{"compound": "RbLi2InBr6", "space_group": "R-3", "method": "DFT (PBEsol)", "average electronic part of the relative permittivity": 3.097, "static refractive index n(0) averaged over directions": 1.760, "extraordinary minus ordinary refractive index": -0.178}
{"compound": "NaGaSTe", "space_group": "Cc", "method": "MACE-MPA-0+D3(BJ) (machine-learned potential)", "remark": "doubtful: it relaxed to a cell whose proportions differ from the given one's by over 8%", "cell volume per atom [A^3/atom]": 26.3}
{"compound": "CoPdAg2In", "space_group": "P3m1", "method": "r2SCAN meta-GGA", "volumetric mass density [g/cm3]": 9.036, "avg. NN distance rNN [Å]": 2.670, "lattice parameter a [Å]": 4.286, "c-axis length [Å]": 5.728, "mean Ag-site bond distance (CN = 11) [Å]": 2.891}
{"compound": "Ba2ZnCd", "space_group": "Fm-3m", "method": "MS1", "density of electronic states g(E) within roughly 0.2 eV on either side of the Fermi level [states/eV per atom]": 0.740, "mean magnitude of the group velocity on the Fermi surface [10⁵ m/s]": 4.996}
{"compound": "wurtzite MgTe", "system": "-1.5% (0001) biaxial strain", "method": "HSE06 hybrid DFT", "cell volume per atom [A^3/atom]": 33.1, "experimental value": "unstrained MgTe (P63mc): volume = 32.42 Å³/atom (diffraction)"}
{"compound": "TaTiPd2", "space_group": "P4mm", "method": "RPA@r²SCAN", "ΔHf [eV per atom]": -0.48}
{"compound": "CaIn2Ge2", "space_group": "C2/m", "method": "HSE06 hybrid DFT", "density of electronic states g(E) within roughly 0.4 eV on either side of the Fermi level [states/eV per atom]": 0.094}
{"compound": "K2TaNbO6", "space_group": "R3m", "method": "DFT (PBEsol)", "calculated direct band gap [eV]": 1.977}
{"compound": "Ni3O8", "space_group": "R-3", "method": "r2SCAN meta-GGA", "remark": "not the ground state", "lowest optical phonon frequency at Γ (imaginary shown as negative) [1/cm]": 177.3}
{"compound": "Pd2PtAl", "space_group": "P4/mmm", "method": "DFT (PBEsol)", "lowest optical phonon frequency at Γ (imaginary shown as negative) [1/cm]": 103.7, "phonon-limited in-plane resistivity ρab at 300 K [uOhm cm]": 5.025, "c-axis resistivity due to electron-phonon scattering at 300 K [uOhm cm]": 8.769, "λep": 0.222, "electronic MFP λe (T = 300 K) [nm]": 15.36}
{"compound": "Ag2In2Sb", "space_group": "P-3m1", "method": "DFT-LDA", "remark": "doubtful: it includes the strain energy of another functional's geometry", "ΔHf [eV per atom]": 0.09}
{"compound": "LuNbAl4", "space_group": "F-43m", "method": "MACE-MPA-0 (machine-learned potential)", "ΔHf [eV per atom]": -0.40}